compound & space group & case & method & remark & result & experiment \\
\hline
(100) Cu$_2$LiP$_2$ surface & I4/mmm, No. 139 & d$_{slab}$ = 5.8 Å & PBE & - & E$_{vac}$ − E$_F$ 4.15 eV & - \\
(100) Cr$_3$B$_4$ surface & Immm, No. 71 & d$_{slab}$ = 5.8 Å & PBEsol & doubtful & surface energy γ 4.00 J/m2 & - \\
Mo$_3$NbS$_8$ & Pmm2, No. 25 & neutral S vacancy defect (site 4 of 4), 24 atoms per supercell & PBE+D3(BJ) & - & average outward breathing displacement of the defect's nearest neighbours -0.019 Å; largest displacement of a host atom 0.046 Å & - \\
simple cubic Ge & - & neutral interstitial O atom, 32 atoms per supercell & LDA & - & density of states within about 0.4 eV of the Fermi energy 0.466 states/eV per atom & - \\
GaP & C2/m & - & HSE06 & - & computed E$_g$ 1.43 eV & GaP (phase not stated): band gap 2.26 eV (near room temperature) \\
ordered Ba$_{0.5}$Ca$_{0.5}$Cu$_2$O$_2$ & I$\bar{4}$m2, No. 119 & - & r²SCAN & - & directional harmonic mean hole mass ⟨1/m$_h$*⟩⁻¹ 3.693 m_0 & - \\
(010) PtZrSi$_2$ surface & Pmc2$_1$, No. 26 & d$_{slab}$ = 6.9 Å & PBE & doubtful: it includes the strain energy of another functional's geometry & surface energy γ 2.30 J/m2 & - \\
LiBC$_5$ & Amm2, No. 38 & neutral C vacancy defect (site 1 of 3), pure-element reservoirs, 28-atom supercell & PBE & - & E$_{form}$ 6.70 eV & - \\
ordered Al$_2$Zr$_{0.5}$Ti$_{0.5}$O$_5$ & Amm2, No. 38 & - & PBE0 & - & computed E$_g$ 5.68 eV & - \\
ordered Mg$_{1.5}$Zn$_{0.5}$SiO$_4$ & P$\bar{3}$m1, No. 164 & - & rigid-ion Morse (force field) & - & elastic stiffness c44 68.18 GPa; Voigt-Reuss-Hill Poisson ratio ν$_{VRH}$ 0.318; polycrystalline P-wave velocity 7.001 km/s; transverse wave speed c$_T$ in a polycrystalline solid 3.620 km/s; θ$_D$^el 548.1 K & - \\
ordered Ba$_{0.5}$Sr$_{0.5}$TiO$_3$ & Fm$\bar{3}$m, No. 225 & - & rigid-ion Morse (force field) & - & cell volume per atom 12.5 Å³/atom & - \\
(100) beta-Sn surface & - & d$_{slab}$ = 8.9 Å & PBE & - & density of states within about 0.2 eV of the Fermi energy 0.591 states/eV per atom & - \\
Ta2O5 & Cmmm & N substituting for O (site 2 of 3), 2% N & PBE & - & a-axis length 3.873 Å; b 13.14 Å; length of lattice vector c 3.888 Å; doped-site bond distance d$_{avg}$, averaged over the 3 nearest neighbours 2.088 Å; change in average atomic volume 0.236 % & - \\
VMn & Pm-3m & Mo substituting for Mn, 25% Mo & PBE & doubtful & maximum local spin moment 0.718 Bohr magnetons & - \\
(110) half-Heusler BiNiY surface & - & d$_{slab}$ = 9.0 Å & r²SCAN & - & surface energy γ 1.21 J/m2 & - \\
(10$\bar{1}$0) In$_6$PSb$_5$ surface & P$\bar{3}$m1, No. 164 & d$_{slab}$ = 7.3 Å & PBE & - & density of states within about 0.2 eV of the Fermi energy 0.366 states/eV per atom & - \\
SnS$_2$ & I4$_1$/amd, No. 141 & substitutional In impurity at the Sn site, 1-in-8 replacement & r2SCAN+rVV10 & - & net μ$_{spin}$ per cell 1 Bohr magnetons; maximum local spin moment 0.113 Bohr magnetons & - \\
Cs5RbCl6 & P-3m1 & (10-10) surface, 8.4 Å film & PBEsol & - & electron affinity (EA) 1.87 eV & - \\
chalcopyrite SnBeP$_2$ & - & - & PBE & - & elastic stiffness c33 122.3 GPa; elastic stiffness c44 61.63 GPa; Voigt-Reuss-Hill Poisson ratio ν$_{VRH}$ 0.218; polycrystalline P-wave velocity 5.989 km/s; transverse wave speed c$_T$ in a polycrystalline solid 3.594 km/s; θ$_D$^el 435.2 K & - \\
(110) γ-CuI surface & F$\bar{4}$3m, No. 216 & d$_{slab}$ = 8.4 Å & PBEsol & - & computed E$_g$ 1.68 eV & bulk CuI (sphalerite, F-43m): band gap 2.95 eV (298 K, direct) \\
orthorhombic MgSiN2 & Pna21 & (010) surface, 6.5 Å film & PBE0@PBE & - & computed smallest direct gap 5.068 eV & MgSiN2 (Pna21): smallest direct gap 6.35 eV (film, optical transmittance) \\
ScCuAsCl & R3m, No. 160 & nanosheet, 2 monolayers & r²SCAN & doubtful & E$_{vac}$ − E$_F$ 3.63 eV & - \\
cubic TiSrO$_3$ & Pm$\bar{3}$m, No. 221 & - & PBE & - & a-axis length 3.938 Å; crystal density 4.988 g/cm3; mean nearest-neighbor separation 2.132 Å; mean interatomic distance between titanium and its 6 nearest neighbouring atoms 1.969 Å & a = 3.904 Å (cubic perovskite), density 5.123 g/cm³ (298 K) \\
ilmenite-type LiNbO3 & R-3 & - & PBEsol & - & a-axis length 5.193 Å; length of lattice vector c 14.16 Å & a = 5.212, c = 14.356 Å (diffraction) \\
Al2SiO5 & Pnnm & neutral O vacancy (site 1 of 4), 32-atom cell, from the pure elements & PBEsol & - & E$_{form}$ 6.02 eV & - \\
(001) Al$_2$Ni surface & Immm, No. 71 & d$_{slab}$ = 12.0 Å & r²SCAN & doubtful: it includes the strain energy of another functional's geometry & surface energy γ 1.83 J/m2 & - \\
hexagonal diamond Si & P63/mmc & Sb substituting for Si, under -1.5% of biaxial strain in the (0001) plane, 1 in 36 & AM05 & - & computed largest energy gap near the Fermi level 0.336 eV; computed highest occupied to lowest unoccupied eigenvalue gap 0.000 eV & undoped Si (4H, P63/mmc): optical gap 1.2 eV (single crystal) \\
(11$\bar{2}$0) WC-type MoP surface & - & d$_{slab}$ = 8.1 Å & PBE & - & E$_{vac}$ − E$_F$ 4.53 eV & - \\
GeBi$_3$SbTe$_7$ & P3m1, No. 156 & neutral Bi-on-Te antisite defect (site 2 of 7), pure-element reservoirs, 36-atom supercell & r2SCAN+rVV10 & doubtful & E$_{form}$ 1.48 eV & - \\
InYBa$_2$Te$_5$ & P2$_1$, No. 4 & neutral Ba vacancy defect (site 2 of 2), pure-element reservoirs, 36-atom supercell & MACE-MPA-0 (machine-learned potential) & - & E$_{form}$ 4.77 eV & - \\
TaVC$_2$ & P4/mmm, No. 123 & substitutional Zr impurity at the Ta site, 1-in-8 replacement & r²SCAN & - & density of states within about 0.4 eV of the Fermi energy 0.474 states/eV per atom & - \\
1T-HfS$_2$ & - & nanosheet, 5 monolayers & r2SCAN+rVV10 & - & valence band maximum below the vacuum level 6.55 eV & - \\